hybrid DFT (HSE06) predicts that PbNb2V2O11 in R-3m has a mass per unit volume of 4.636 g/cm^3, an average distance from each atom to its closest neighbor of 1.811 Å, a unit cell dimension a of 5.544 Å, a length of lattice vector c of 27.09 Å and a mean Nb–neighbor distance (6 nearest neighbors) of 1.969 Å.
AM05 predicts that SnHgS$_{2}$ (10$\bar{1}$0) in P$\bar{3}$m1, #164 (12.6 Å thick) has an electron affinity of 4.89 eV.
hybrid DFT (HSE06) gives a substitutional Ir impurity at the Rh site (IrRh) (site 2 of 3) in Ca$_{2}$RuRh$_{3}$Si$_{4}$ in P$\bar{4}$m2, #115 (1 in every 12 substituted) a substitution energy E$_{sub}$ of 0.16 eV.
vdW-DF3-opt1 predicts that Rh4Pt in I4/m (remark: doubtful: it includes the strain energy of another functional's geometry) has an enthalpy of formation of -0.01 eV/atom.
DFT (r2SCAN) predicts that Ti$_{5}$Pd in P2/m, #10 has a volume per atom of 16.5 Å³ per atom.
DFT (PBEsol) gives Cu$_{2}$GeSe$_{3}$ in Cc, #9 an enthalpy of formation of -0.22 eV/atom. Measurements on it find a formation enthalpy of -170 kJ/mol (at 298 K, by electromotive force measurements).
SevenNet-0 (machine-learned potential) gives TlMnSbI$_{6}$ (11$\bar{2}$0) in P312, #149 (3.8 Å thick) a surface energy γ of 0.05 J/m².
PBEsol+D3 gives SrBiO$_{3}$ in R$\bar{3}$, #148 an enthalpy of formation of -2.05 eV/atom.